DFT results

| Compound | Space group | System | Theory | Calculated band gap Eg [eV] | expt. |
|---|---|---|---|---|---|
| InAl2N3 | No. 164 | +2% equibiaxial strain in (0001) | HSE06@PBE | 3.2 | - |
| FeSr2O2Br2 | No. 139 | - | DFT (LDA) | 0.0 | - |
| ZnBe3Se4 | No. 160 | at the lattice parameters of Be3ZnS4 | DFT-PBEsol | 1.4 | - |
| GaSe | - | sheet | WC | 2.1 | - |
| orthorhombic tridymite (SiO2) | No. 20 | under uniaxial strain of +4.5% in the [010] direction, other dimensions fixed | HSE06+D3(BJ)-ATM | 7.2 | unstrained SiO2 (phase not stated): band gap = 8.95 eV |
| ZnSiN2 | No. 156 | under uniaxial strain of +1% in the [0001] direction | hybrid DFT (HSE06) | 1.8 | - |
| Au7Nb | No. 229 | at the lattice parameters of FeAu7 | revPBE | 0.0 | - |
| SnSiO4 | No. 65 | -1.5% equibiaxial strain in (001) | DFT-PBE | 2.0 | - |
| CuP2BiSe6 | No. 163 | under uniaxial strain of +1.5% in the [11-20] direction | revPBE+D3 | 0.5 | unstrained CuP2BiSe6 (P-31c): band gap = 1.2 eV (powder, 295 K, diffuse reflectance) |
| InAl2GaPAs3 | Pm | +1% biaxial strain in the (001) plane | HSE06@PBE | 1.8 | - |
| anti-Ruddlesden-Popper Ca4Sb2O | I4/mmm | - | HSE06@PBE | 1.7 | - |
| C1b MnNiSb | - | under uniaxial strain of +2.4% in the [001] direction | DFT-PBE | 0.0 | unstrained MnNiSb (C1_b half-Heusler, F-43m): band gap = 0 eV (metallic, no gap) |